formula	space group	observed	method	remark	result
beta-tungsten oxide (W<sub>10</sub>O<sub>29</sub>)	-	a = 12.08, b = 3.782, c = 23.62 Å (polycrystal, powder X-ray diffraction, on the paper's own axes)	revPBE+D3	D3 may have made this false	a-axis lattice constant 12.137 Å; b 3.802 Å; unit-cell parameter c 24.172 Å; crystallographic angle β 93.41 degrees
Heusler Ni<sub>2</sub>MnSn	No. 225	a = 6.053 Å (L21, 298 K)	PBE0	-	a-axis lattice constant 6.051 Å
LuNiC2	Amm2	a = 3.447, b = 4.473, c = 5.979 Å (orthorhombic CeNiC2-type, Amm2 setting, powder XRD, on the paper's own axes)	BEEF-vdW	-	a-axis lattice constant 3.478 Å; b 4.502 Å; unit-cell parameter c 6.004 Å
Yb<sub>2</sub>Ni<sub>12</sub>P<sub>7</sub>	No. 174	a = 9.051, c = 3.658 Å (diffraction)	PBE+D3	-	a-axis lattice constant 8.959 Å; unit-cell parameter c 3.598 Å
Ti<sub>2</sub>AlN MAX phase	-	a = 2.991 Å (hexagonal H phase)	HSE06 hybrid DFT	-	a-axis lattice constant 2.961 Å; unit-cell parameter c 13.566 Å
zinc tungsten oxide (ZnWO<sub>4</sub>)	No. 13	a = 4.684, b = 5.71, c = 4.922 Å (monoclinic wolframite, powder, diffraction, on the paper's own axes)	LAK	-	a-axis lattice constant 4.709 Å; b 5.794 Å; unit-cell parameter c 4.940 Å; crystallographic angle β 90.74 degrees
Heusler Ni<sub>2</sub>MnIn	-	a = 6.071 Å (L2_1, X-ray diffraction)	revPBE+D3	D3 may have made this false	a-axis lattice constant 5.979 Å
KBaB<sub>5</sub>O<sub>9</sub>	No. 14	-	DFT (PBEsol)	-	a-axis lattice constant 6.676 Å; b 14.493 Å; unit-cell parameter c 8.495 Å; crystallographic angle β 104.61 degrees
TmPt3	Pm-3m	a = 4.042 Å (ordered Cu3Au type)	vdW-DF3-opt2	-	a-axis lattice constant 4.059 Å
Cu2ZnSnSe4	I-42m	a = 5.696, c = 11.385 Å	OFR2	-	a-axis lattice constant 5.654 Å; unit-cell parameter c 11.321 Å
L12 LuPt<sub>3</sub>	No. 221	a = 4.027 Å (diffraction)	r²SCAN+D4	-	a-axis lattice constant 4.040 Å
pyrite-type platinum diantimonide	-	a = 6.43 Å (powder X-ray diffraction with silicon standard)	r²SCAN+rVV10	-	a-axis lattice constant 6.478 Å